Computed values

When orthorhombic InS is calculated with DFT-PBEsol, the computed bandgap is 0.84 eV. As measured, InS (Pnnm) has a band gap of 2.11 eV (orthorhombic, single crystal, 10 K, optical absorption).

When orthorhombic Na₂PtO₂ (010) [Immm, no. 71] (9.3 Å film) is calculated with DFT-PBE (remark: doubtful: the gap is so narrow that the bands may be crossed or inverted), the computed bandgap is 0.02 eV.

We ran DFT-PBEsol on Ge6Si [C2/m] (remark: doubtful: the gap is so narrow that the bands may be crossed or inverted) and found that its computed bandgap is 0.07 eV.

When Cu3Au-type ZnPt₃ is calculated with DFT-PBE, the computed bandgap is 0.00 eV.

When trigonal WMoSeTe₃ [P3m1, no. 156] is calculated with GW (G₀W₀@PBE) (remark: doubtful), the computed bandgap is 1.00 eV.

We ran DFT-PBE on trigonal ordered Cd₀.₅Zn₀.₅O [P3m1, no. 156] (remark: doubtful: so small a gap may close between the k-points) and found that its computed bandgap is 0.07 eV.

We ran hybrid DFT (HSE06) on tetragonal perovskite PbTiO₃ and found that its computed bandgap is 2.93 eV.

When an ultrathin sheet of WMoTe₃S is calculated with HSEsol, the computed bandgap is 0.00 eV.

We ran DFT (r2SCAN) on orthorhombic Hf₂TiSnO₈ [Immm, no. 71] and found that its computed bandgap is 2.45 eV.

We ran PBE0@PBE on monoclinic ordered PbSe₀.₆Te₀.₄ (100) [C2/m, no. 12] (6.4 Å film) and found that its computed bandgap is 2.04 eV.

We ran DFT (LDA) on the (010) surface of Sc2InY2N5 [Immm] (9.3 Å film) and found that its computed bandgap is 0.65 eV.

When monoclinic CoCu₂ (100) [C2/m, no. 12] (18.4 Å film) is calculated with DFT-PBE, the computed bandgap is 0.00 eV.

When ilmenite ZnSnO₃ (101̄1) (8.8 Å film) is calculated with HSE06@PBE, the computed bandgap is 2.69 eV. As measured, bulk ZnSnO3 (R-3) has an optical gap of 3.7 eV (at an unstated temperature, by optical absorption).

We ran DFT (LDA) on a (111) film of AuIn2 (about 11 Å thick) and found that its computed bandgap is 0.00 eV.

We ran RPBE on rhombohedral Li₂AuAlAs₂ (112̄0) [R3m, no. 160] (6.4 Å film) (remark: doubtful: the gap is so narrow that the bands may be crossed or inverted) and found that its computed bandgap is 0.06 eV.

When the (100) surface of matlockite (PbFCl) [P4/nmm] (10.2 Å film) is calculated with HSE06@PBE, the computed bandgap is 4.55 eV. As measured, bulk PbFCl (P4/nmm) has an optical gap of 4.59 eV (single crystal, transmission edge).

We ran DFT (LDA) on cubic BaTiO₃ [Pm3̄m, no. 221] and found that its computed bandgap is 1.75 eV. When it is measured, the band gap is 3.41 eV (thermal gap from high-temperature equilibrium conductivity (above 600 C), conductivity minimum vs PO2).

We ran PBE0@PBE on rhombohedral NaHFCl (112̄0) [R3m, no. 160] (4.1 Å film) and found that its computed bandgap is 7.41 eV.

When monoclinic Al₂Ga₂AsPSb₂ [Pm, no. 6] is calculated with DFT (r2SCAN), the computed bandgap is 0.15 eV.

We ran PBEsol+D3 on GaAl5N6 [Cm] and found that its computed bandgap is 3.63 eV.

When FeAsS [P21/c] is calculated with rVV10, the computed bandgap is 0.81 eV. Experiment gives it a band gap of 0.78 eV.

When an ultrathin sheet of monoclinic BiSb₃Se₆ [Cm, no. 8] (2 layers) is calculated with DFT (LDA), the computed bandgap is 0.30 eV.

We ran hybrid DFT (HSE06) on W2Mo2SeTe7 [Pm] and found that its computed bandgap is 1.16 eV.

We ran DFT (r2SCAN) on an ultrathin sheet of Mg₂Sb₂Se₅S and found that its computed bandgap is 1.26 eV.

We ran DFT-PBEsol on orthorhombic W₂MoSi₆ (100) [Fmmm, no. 69] (4.5 Å film) and found that its computed bandgap is 0.00 eV.

We ran r²SCANh on ScAlN2 [P4/mmm] and found that its computed bandgap is 1.82 eV.

We ran hybrid DFT (HSE06) on trigonal NaAg₂Cu₃Cl₆ [P31m, no. 157] and found that its computed bandgap is 2.35 eV.

When zinc-blende AlP [F4̄3m, no. 216] is calculated with DFT (r2SCAN), the computed bandgap is 1.97 eV. Measurements on AlP (F-43m) find a band gap of 2.45 eV (300 K, indirect absorption edge).

When hexagonal ordered W₀.₅Mo₀.₅Sb (112̄0) [P6̄m2, no. 187] (5.4 Å film) is calculated with AM05, the computed bandgap is 0.00 eV.

When Li2AgBr3 [C2/m] is calculated with PBE0@PBE, the computed bandgap is 4.66 eV.

When cuprite-type Ag₂O (111) (5.4 Å film) is calculated with DFT (r2SCAN), the computed bandgap is 0.84 eV. In the lab, bulk Ag2O (Pn-3m) shows a band gap of 1.4 eV.

We ran HSE06@PBE on rhombohedral ordered Mg₀.₅Zn₀.₅O (112̄0) [R3̄m, no. 166] (9.0 Å film) and found that its computed bandgap is 2.88 eV. When Mg0.5Zn0.5O (alloy, P63mc) is measured, the band gap is 4.5 eV (film).